Task: estimate the HSE06 result for Cs5HBr4 (space group I4/m).
Answer: calculated E_gap 3.97 eV

Task: estimate the r²SCAN result for HfPd₆Zn (space group P4/mmm) (biaxially strained by +0.75% in the (001) plane).
Answer: calculated E_gap 0.00 eV

Q: What does HISS give for Ni3In (space group P63/mmc) (+3% biaxial strain in the (11-20) plane) (remark: doubtful: the cell isn't fully relaxed)?
A: The calculated E_gap is 0.00 eV.
Measurements on unstrained Ni3In (P63/mmc) find a band gap of 0 eV (a metal, no gap).

Task: estimate the r2SCAN+SOC result for LiAgHgSiSe₃Te (space group P1).
Answer: calculated E_gap 0.80 eV

Q: What does HSEsol+SOC give for Ir3Ru (space group Imm2)?
A: The calculated E_gap is 0.00 eV.

Q: What does PBEsol0+SOC give for YLu₃O₈ (space group Cm)?
A: The calculated E_gap is 6.52 eV.

Task: estimate the HISS result for LuScGa4S8 (space group C2/m).
Answer: calculated E_gap 0.00 eV

Task: estimate the r2SCAN+SOC result for Ti₂Ru₃Ga (space group P4/mmm).
Answer: calculated E_gap 0.00 eV

Task: estimate the r2SCAN+SOC result for BaAg₂AlS₄ (space group I222).
Answer: calculated E_gap 0.00 eV

Task: estimate the WC result for Ba2CaAl (space group P4/mmm) (on the lattice of Sr2CaAl).
Answer: calculated E_gap 0.00 eV

Task: estimate the HSE06 result for Zr₂MgAl (space group Cmmm).
Answer: calculated E_gap 0.00 eV

Task: estimate the LAK result for AlB3N3Sb (space group R3m) (on the lattice of AlB3N3As).
Answer: calculated E_gap 0.00 eV